DFT results

We ran DFT (r2SCAN) on ordered Hf0.5Ti0.5NiSi (Amm2) (-1.5% biaxial strain parallel to (001)) and found that its volume is 14.3 Å3/atom.

We ran PET-OMat-S (machine-learned potential) on Au2Ba3P4Zn2 (P-3m1) (at p = 4 GPa) and found that its volume is 23.5 Å3/atom.

We ran DFT (r2SCAN) on GeIr (C2/m) and found that its volume is 16.0 Å3/atom. Experiment gives GeIr (Pnma) a volume of 15.37 Å³/atom (diffraction).

We ran PET-OMat-S (machine-learned potential) on Mo3Pt5 (Pmm2) and found that its volume is 15.5 Å3/atom.

When AgNiTi4 (P4/mmm) (+2% biaxial strain parallel to (110)) is calculated with DFT (r2SCAN), the volume is 16.0 Å3/atom.

We ran DFT (r2SCAN) on AlGaLaZn2 (Imm2) and found that its volume is 19.6 Å3/atom.

When chalcopyrite CuGaTe2 (I-42d) is calculated with DFT (PBEsol), the volume is 26.8 Å3/atom.

We ran SCAN+rVV10 on ordered Cs1.5Rb0.5S (P-4m2) and found that its volume is 42.8 Å3/atom.

We ran DFT (LDA) on Co2FeSi (Fm-3m) and found that its volume is 10.4 Å3/atom.

We ran DFT (PBEsol) on H3Li3MoO3 (R3) and found that its volume is 9.8 Å3/atom.

We ran r²SCAN+D3(BJ)-ATM on C12H10Cl2HgN2O4 (P-1) (at p = 0.5 GPa) and found that its volume is 10.8 Å3/atom. Experiment gives C12H10Cl2HgN2O4 (P-1) at ambient pressure a volume of 11.63 Å³/atom (298 K, diffraction).

When Mo2O3 (R-3c) is calculated with DFT (r2SCAN), the volume is 10.5 Å3/atom.

We ran PET-OMat-S (machine-learned potential) on TiNi2Ga (P4/mmm) (-0.8% biaxial strain in the (001) plane) and found that its volume is 13.0 Å3/atom. In the lab, unstrained TiNi2Ga (Fm-3m) shows a volume of 12.71 Å³/atom (diffraction).

We ran DFT (r2SCAN) on C3Lu2Mo2 (C2/m) (+0.75% biaxial strain parallel to (001)) and found that its volume is 14.2 Å3/atom.

When O5PdRaSr2 (Immm) (-1.6% uniaxial deformation along [010]) is calculated with DFT (PBEsol), the volume is 15.2 Å3/atom.

We ran DFT (PBEsol) on BeCu2Se4Sn (Fmm2) (remark: doubtful: it relaxed to a cell whose proportions differ from the given one's by over 8%) and found that its volume is 21.1 Å3/atom.